YHg (space group Pm-3m) was studied in PET-OMAD-S (machine-learned potential), where its Poisson's ratio (Hill) equals 0.325, its vL (polycrystal) equals 3.241 km s⁻¹, its polycrystalline transverse sound velocity equals 1.651 km s⁻¹ and its θD from elastic constants equals 189.5 K. Within PBE, lithium fluoride (5 GPa) is found to have a Poisson's ratio (Hill) of 0.229, a vL (polycrystal) of 7.761 km s⁻¹, a polycrystalline transverse sound velocity of 4.601 km s⁻¹ and a θD from elastic constants of 762.7 K. Experimentally, LiF (Fm-3m) at ambient pressure has a Poisson's ratio of 0.215 (298 K, adiabatic, Hill average of single-crystal elastic constants, ultrasonic), a longitudinal speed of sound of 7.323 km/s (isotropic speed) and a Debye temperature of 737 K (calorimetric, limit T to 0 K). Experimentally, LiF (rock salt, Fm-3m) at ambient pressure has a transverse speed of sound of 4.285 km/s (297 K, adiabatic, Hill average from single-crystal constants, resonance). Within PBEsol, TlI (space group Fm-3m) is found to have a Poisson's ratio (Hill) of 0.323, a vL (polycrystal) of 2.048 km s⁻¹, a polycrystalline transverse sound velocity of 1.047 km s⁻¹ and a θD from elastic constants of 101.7 K. Experiment gives TlI (Cmcm) a Debye temperature of 103 K (polycrystal, calorimetric, specific heat at 1.7-20 K). Within r²SCAN, WMoIrAg (space group Pmm2) is found to have a Poisson's ratio (Hill) of 0.311, a vL (polycrystal) of 5.215 km s⁻¹, a polycrystalline transverse sound velocity of 2.733 km s⁻¹ and a θD from elastic constants of 366.4 K.